Simulation summary

With r²SCAN, we obtain for Rh$_{5}$Cd$_{2}$SiB$_{2}$ (P2/m) (no spin) a mean atomic volume of 13.3 Å3/atom.
Calculations on K$_{8}$Ba$_{8}$Nb$_{8}$TeS$_{31}$ (Pm) with HSEsol yield a calculated band gap E$_{g}$ of 2.88 eV.
Calculations on Rb2Sr2Nb3O10 (I4/mmm) with r2SCAN+rVV10 yield a formation energy of -3.01 eV per atom.
With r²SCAN, we obtain for MgNiPt$_{4}$Zn$_{4}$(0 0 1) surface (Pm) (slab: large) an E$_{ads}$(H) from r2SCAN of -0.67 eV, an E$_{ads}$(S) from r2SCAN of -1.30 eV and a difference in adsorption energies (H minus S) at the r²SCAN level of 0.64 eV.
With HSE06 with spin-orbit coupling, we obtain for Ba5Ge2N6 (C2/c) a minimum direct gap minus fundamental gap from HSE06 with spin-orbit coupling of 0.01 eV and a HSE06 band gap reduction due to spin-orbit coupling of 0.01 eV.
Calculations on KGd(CO$_{3}$)$_{2}$ (C2/c) with PBEsol ΔSCF, scaled to measurement (remark: in a strongly distorted host) yield an estimated position of the lowest-energy 4f–5d absorption of trivalent cerium of 3.77 eV.
Calculations on CsBiO$_{2}$(11$\bar{2}$0) surface (R$\bar{3}$) with r2SCAN+rVV10 yield a surface energy of 0.31 J/m2.
Calculations on Sr$_{2}$BeSiF$_{2}$ (P6$_{3}$/mmc) with r2SCAN+rVV10 yield a formation energy of -2.27 eV per atom.
With r²SCAN, we obtain for Fe$_{3}$Pt$_{5}$Si(1 1 3) surface (P4/mmm) a surface energy of 1.94 J/m2.
With r2SCAN+rVV10, we obtain for Rb2ThO3 (Immm) a mean atomic volume of 19.6 Å3/atom.
With r2SCAN+rVV10, we obtain for Tl$_{3}$LuIn$_{2}$Se$_{6}$(0 0 1) surface (C2/m) a surface energy of 0.32 J/m2.
Calculations on SrCaI4 (P2/c) with HSE06 yield a calculated minimum direct band gap of 4.98 eV and a calculated band gap including spin-orbit coupling of 4.54 eV.
With r2SCAN+rVV10, we obtain for LiMg$_{2}$InO$_{4}$ (I$\bar{4}$m2) a mean atomic volume of 9.8 Å3/atom.
With HSE06, we obtain for BPH (P6$_{3}$mc) a calculated minimum direct band gap of 3.04 eV.
Calculations on LaAsTe (Pnma) with HSE06 yield a calculated minimum direct band gap of 0.47 eV and a calculated band gap including spin-orbit coupling of 0.39 eV.
With r²SCAN, we obtain for NiPt$_{3}$Si(0 1 2) surface (Pmma) a vacuum work function of 5.32 eV.
Calculations on strontium hexafluorogermanate (P$\bar{1}$) (no spin) with r²SCAN yield a volumetric mass density of 4.44 g/cm^3.
Calculations on an Ag interstitial in Mg$_{16}$GeTe$_{18}$ (P3) with r2SCAN+rVV10 (remark: in a cell of 35 atoms) yield a ΔV on adding one Ag atom of 23.3 Å³.
With r2SCAN+rVV10, we obtain for Mg$_{7}$AlSbTe$_{7}$ (Pmm2) a total magnetic moment per atom of 0.00 μB per atom.
With r²SCAN, we obtain for the (111) surface of Cd15Be4InS20 (P1) a surface energy of 0.52 J/m2.
Calculations on Mg$_{3}$Ni$_{3}$Al$_{2}$(10$\bar{1}$1) surface (R$\bar{3}$m) (no spin) with r²SCAN yield a surface energy of 1.52 J/m2.
With r²SCAN, we obtain for Bi$_{8}$Al$_{2}$CrSi$_{9}$O$_{36}$ (P1) a volumetric mass density of 5.48 g/cm^3, an E$_{hull}$ (compound itself excluded from the hull) of 38 meV per atom and an atomization energy per atom of 5.45 eV per atom.
With r²SCAN, we obtain for the (131) surface of CrTi2N3 (C2/m) a surface energy of 1.34 J/m2.
When AgReO4 (I41/a) is measured, the density is 7.05 g/cm³ (298 K). Calculations on scheelite-type silver perrhenate with r2SCAN+rVV10 yield a volumetric mass density of 7.36 g/cm^3, an E$_{hull}$ (compound itself excluded from the hull) of -151 meV per atom and an atomization energy per atom of 5.19 eV per atom.
With r²SCAN, we obtain for In$_{4}$Si$_{3}$P$_{3}$N$_{13}$ (P$\bar{4}$3n) a formation energy of -0.69 eV per atom.
Calculations on Mo2AlC MAX phase (P63/mmc) with r²SCAN yield a total magnetic moment per atom of 0.00 μB per atom.
Calculations on BiNbO4 (C2/c) with G₀W₀@r2SCAN (with r2SCAN's spin-orbit coupling added) yield a calculated min. direct gap (G0W0, incl. SOC) of 3.74 eV and a calculated energy difference between the lowest direct and fundamental quasiparticle gaps (G₀W₀ including spin–orbit coupling) of 0.08 eV.
Experimentally, Tl2WO4 (phase not stated) has a formation enthalpy of -1159 kJ/mol (298 K). With r2SCAN+rVV10, we obtain for thallium tungstate (P$\bar{1}$) a formation energy of -1.76 eV per atom.
With r²SCAN, we obtain for Cs$_{4}$Rb$_{2}$MgV$_{2}$PoO$_{8}$ (P$\bar{3}$m1) a G of 13 GPa and a Young's modulus of 34 GPa.
Calculations on PoTeO$_{4}$ (P2$_{1}$/c) with r2SCAN+rVV10 yield a total magnetic moment per atom of 0.00 μB per atom.
Calculations on La$_{3}$Rh$_{3}$Si$_{2}$ (Pnma) with r²SCAN yield a volumetric mass density of 7.46 g/cm^3, an E$_{hull}$ (compound itself excluded from the hull) of 3 meV per atom, an atomization energy per atom of 5.67 eV per atom and an electronic density of states at the Fermi level N(E$_{F}$) of 0.56 per eV per atom.
Calculations on K2CdTe2 (Ibam) with r2SCAN+rVV10 yield a mean atomic volume of 37.4 Å3/atom.